| Compound | Space group | Functional | Remark | Result | measured |
|---|---|---|---|---|---|
| rhombohedral Ca₂GeP₄Sn₃ | R3̄m | HSE | - | calculated smallest direct band-gap energy E_g,dir 0.38 eV | - |
| HfSiO4 | I41/amd | HSE | - | calculated smallest direct band-gap energy E_g,dir 7.63 eV; calculated SOC-corrected band gap 7.24 eV | HfSiO4 (amorphous): band gap = 6.0 eV |
| monoclinic BaSr₄Te₅ | C2/m | HSE | - | calculated smallest direct band-gap energy E_g,dir 2.92 eV; calculated SOC-corrected band gap 2.12 eV; calculated density 4.83 g/cc; decomposition energy (negative if stable) 6 meV atom⁻¹ | - |
| orthorhombic InS₆Sm₃ | Pnnm | r²SCAN | 4f levels left out | calculated smallest direct band-gap energy E_g,dir 1.28 eV | - |
| Cu2Ti5O11 | P-1 | HSE | - | calculated smallest direct band-gap energy E_g,dir 2.31 eV | - |
| monoclinic Ba₂O₇Ra₂ | P2/m | HSE | - | calculated smallest direct band-gap energy E_g,dir 3.72 eV | - |
| monoclinic Al₂Se₃ | Cc | HSE | - | calculated smallest direct band-gap energy E_g,dir 3.06 eV; calculated density 3.82 g/cc; decomposition energy (negative if stable) 18 meV atom⁻¹ | band gap = 3.1 eV, density = 3.91 g/cm³ (monoclinic) |
| tetragonal Ba₈O₆Sn | I4/mmm | HSE | - | calculated smallest direct band-gap energy E_g,dir 0.33 eV | - |
| CsPrTeCl2 | Pnma | HSE | 4f levels left out | calculated smallest direct band-gap energy E_g,dir 2.62 eV | - |
| tetragonal Ba₃In₂O₆ | I4/mmm | HSE | - | calculated smallest direct band-gap energy E_g,dir 2.89 eV; calculated SOC-corrected band gap 2.14 eV; calculated density 6.44 g/cc; decomposition energy (negative if stable) -7 meV atom⁻¹ | band gap = 2.8 eV (tetragonal, powder) |
| tetragonal Cu₂S₄SiZn | I4̄2m | HSE | - | calculated smallest direct band-gap energy E_g,dir 2.59 eV | Cu2S4SiZn (wurtz-stannite, Pmn21): smallest direct gap = 3.32 eV (300 K) |
| monoclinic As₄Sr₃Te₃ | P2/c | HSE | - | calculated smallest direct band-gap energy E_g,dir 0.92 eV; calculated SOC-corrected band gap 0.76 eV | - |
| tetragonal Ag₂K₄Se | I4̄2d | HSE | - | calculated smallest direct band-gap energy E_g,dir 1.62 eV; calculated SOC-corrected band gap 1.54 eV | - |
| triclinic Bi₁₄Br₁₆Pd | P1̄ | HSE | - | calculated smallest direct band-gap energy E_g,dir 1.55 eV | - |
| InGaBr3 | Pc | r²SCANh | - | calculated smallest direct band-gap energy E_g,dir 3.61 eV; calculated density 3.94 g/cc; decomposition energy (negative if stable) 64 meV atom⁻¹ | - |
| monoclinic AlAs₂FeO₈ | C2/m | r²SCAN+U | - | calculated smallest direct band-gap energy E_g,dir 2.40 eV; calculated SOC-corrected band gap 2.35 eV | - |
| tetragonal ClMg₂P | I4̄2d | HSE | - | calculated smallest direct band-gap energy E_g,dir 2.90 eV | - |
| β-GaTe | - | r²SCAN+rVV10 | - | calculated smallest direct band-gap energy E_g,dir 1.15 eV | GaTe (P63/mmc): smallest direct gap = 1.45 eV (film, optical transmission) |
| rhombohedral Ga₂SeTe | R3m | HSE | - | calculated smallest direct band-gap energy E_g,dir 1.24 eV; calculated SOC-corrected band gap 1.15 eV | GaTe0.5Se0.5 (alloy, monoclinic, C2/m): band gap = 1.8 eV (nanostructure, photoluminescence) |
| orthorhombic Cu₂SiTe₃ | Cmc2₁ | HSE | - | calculated smallest direct band-gap energy E_g,dir 1.44 eV; calculated SOC-corrected band gap 0.81 eV; calculated density 5.65 g/cc; decomposition energy (negative if stable) 6 meV atom⁻¹ | Cu2SiTe3 (cubic): density = 5.47 g/cm³ (possibly tetragonal) |
| LaAsO4 | I41/a | HSE | - | calculated smallest direct band-gap energy E_g,dir 6.28 eV | - |
| triclinic Nb₂S₃Se₃ | P1̄ | HSE | - | calculated smallest direct band-gap energy E_g,dir 0.91 eV; calculated SOC-corrected band gap 0.72 eV | - |
| tetragonal LuNa₃O₂₄Re₂Sr₂W₄ | I4̄ | HSE | - | calculated smallest direct band-gap energy E_g,dir 4.43 eV; calculated density 6.39 g/cc; decomposition energy (negative if stable) 30 meV atom⁻¹ | - |
| rhombohedral Al₂CdS₂Se₂ | R3̄m | HSE06+D3 | - | calculated smallest direct band-gap energy E_g,dir 2.79 eV; calculated SOC-corrected band gap 2.69 eV; calculated density 4.11 g/cc; decomposition energy (negative if stable) 95 meV atom⁻¹ | - |